## Co$_3$Pd (space group C2/m)
MACE-MPA-0 (machine-learned potential) results
min. optical phonon freq. at Γ (imag. as negative): 112.4 cm^-1

## ScAl5N6 (space group C2/m), +1% uniaxial strain along [010]
DFT-PBEsol results
min. optical phonon freq. at Γ (imag. as negative): 246.3 cm^-1
average electronic part of the relative permittivity: 6.106
zero-frequency electronic refractive index (directional average): 2.471

## ordered In$_{0.5}$Ga$_{0.5}$AlO$_3$ (space group R3)
DFT-PBE results
min. optical phonon freq. at Γ (imag. as negative): 158.9 cm^-1

## Sn$_2$PbSi$_5$ (space group Cmm2)
MACE-MPA-0 (machine-learned potential) results
min. optical phonon freq. at Γ (imag. as negative): 45.04 cm^-1

## SrMgSe$_2$ (space group R$\bar{3}$m)
DFT-PBEsol results
min. optical phonon freq. at Γ (imag. as negative): 115.9 cm^-1

## Mg$_2$ZrSnO$_6$ (space group Fm$\bar{3}$m)
DFT-PBEsol results
min. optical phonon freq. at Γ (imag. as negative): -304.8 cm^-1
birefringence (n$_e$ − n$_o$): 0.000

## Li$_2$TaSbO$_6$ (space group R3), +1.5% [0001]/[11$\bar{2}$0] shear strain
DFT-PBEsol results
min. optical phonon freq. at Γ (imag. as negative): 167.7 cm^-1
average electronic part of the relative permittivity: 4.636
zero-frequency electronic refractive index (directional average): 2.153

## ordered Hg$_{0.5}$Zn$_{0.5}$Se (space group P3m1)
PET-OMat-S (machine-learned potential) results
min. optical phonon freq. at Γ (imag. as negative): 33.06 cm^-1

## ordered In$_{0.25}$Al$_{0.75}$As (space group P$\bar{4}$3m)
DFT-PBE results
min. optical phonon freq. at Γ (imag. as negative): 68.78 cm^-1
birefringence (n$_e$ − n$_o$): 0.000

## ordered In$_{0.25}$Al$_{0.75}$Sb (space group Amm2)
DFT-PBE results
min. optical phonon freq. at Γ (imag. as negative): 38.34 cm^-1

## Ti$_2$AlC MAX phase, under 6 GPa
DFT-PBE results
min. optical phonon freq. at Γ (imag. as negative): 101.8 cm^-1

## NaAuSe (space group P4/nmm)
DFT (LDA) results
min. optical phonon freq. at Γ (imag. as negative): -49.85 cm^-1

## ordered Ge$_{0.25}$Si$_{0.75}$ (space group R3m), under biaxial strain of -3% in the (0001) plane
Tersoff (force field) results
min. optical phonon freq. at Γ (imag. as negative): 151.3 cm^-1

## W$_2$MoO$_9$ (space group Cmmm)
PET-MAD-S 1.6 (machine-learned potential) results
min. optical phonon freq. at Γ (imag. as negative): -349.7 cm^-1

## Cs3FBr2 (space group P-6m2)
DFT (LDA) results
min. optical phonon freq. at Γ (imag. as negative): 13.65 cm^-1

## AgLi$_2$Sb (space group Fm$\bar{3}$m)
PBE+D4 results
min. optical phonon freq. at Γ (imag. as negative): 71.42 cm^-1

## L12 PdCu$_3$, under biaxial strain of -1% in the (111) plane
DFT-r2SCAN results
min. optical phonon freq. at Γ (imag. as negative): 148.5 cm^-1

## rhombohedral Ba$_2$BiTaO$_6$
DFT-PBEsol results
min. optical phonon freq. at Γ (imag. as negative): 16.61 cm^-1

## wurtzite MgTe, uniaxial strain ∥ [1$\bar{1}$00]: +2%
DFT-PBEsol results
min. optical phonon freq. at Γ (imag. as negative): 36.29 cm^-1
average electronic part of the relative permittivity: 5.580
zero-frequency electronic refractive index (directional average): 2.362

## YSc$_2$N$_3$ (space group P$\bar{3}$m1), uniaxial strain ∥ [0001]: +1%
DFT-PBE results
min. optical phonon freq. at Γ (imag. as negative): 139.8 cm^-1

## CrTi$_6$C$_4$Nb (space group P$\bar{6}$m2)
PET-OMat-S (machine-learned potential) results
min. optical phonon freq. at Γ (imag. as negative): 31.57 cm^-1

## rhombohedral ScF$_3$ (space group R$\bar{3}$c)
DFT-PBE results
min. optical phonon freq. at Γ (imag. as negative): 29.85 cm^-1
average electronic part of the relative permittivity: 2.232
zero-frequency electronic refractive index (directional average): 1.494
birefringence (n$_e$ − n$_o$): 0.000
measured: ScF3 (Pm-3m): refractive index = 1.4 (single crystal, refractometry at 589 nm)

## Ge$_4$C (space group C2/m)
GFN1-xTB (tight binding) results
min. optical phonon freq. at Γ (imag. as negative): 51.33 cm^-1

## HgZnSeTe (space group P3m1)
DFT-PBEsol results
min. optical phonon freq. at Γ (imag. as negative): 25.03 cm^-1

## O3-NaScO$_2$ (space group R$\bar{3}$m), uniaxial strain ∥ [0001]: +1.2%
PET-MAD-S 1.6+D3(BJ) (machine-learned potential) results
min. optical phonon freq. at Γ (imag. as negative): 175.0 cm^-1

## ordered Ge$_{0.75}$Si$_{0.25}$ (space group R3m), under biaxial strain of -3% in the (10$\bar{1}$0) plane
Tersoff (force field) results
min. optical phonon freq. at Γ (imag. as negative): 113.7 cm^-1

## B2 AlRu, uniaxial strain ∥ [111]: -2%
DFT (LDA) results
min. optical phonon freq. at Γ (imag. as negative): 315.4 cm^-1

## CaHfPd$_4$P$_4$ (space group C2/m)
MACE-MPA-0 (machine-learned potential) results
min. optical phonon freq. at Γ (imag. as negative): 32.09 cm^-1

## BiAs (space group R3m), on the lattice of BiSb
PET-OMAD-S (machine-learned potential) results
min. optical phonon freq. at Γ (imag. as negative): 95.57 cm^-1

## Mg$_3$Cd$_3$S$_5$Se (space group P3m1)
SevenNet-l3i5 (machine-learned potential) results
min. optical phonon freq. at Γ (imag. as negative): 28.22 cm^-1

## Bi$_2$Te$_2$S (space group R$\bar{3}$m), under biaxial strain of +3.6% in the (0001) plane
PET-OMAD-S+D3(BJ) (machine-learned potential) results
min. optical phonon freq. at Γ (imag. as negative): 44.03 cm^-1

## Ga2AlN3 (space group I-4m2), +1.5% shear strain between [100] and [001]
DFT-PBEsol results
min. optical phonon freq. at Γ (imag. as negative): 172.9 cm^-1
average electronic part of the relative permittivity: 5.407
zero-frequency electronic refractive index (directional average): 2.325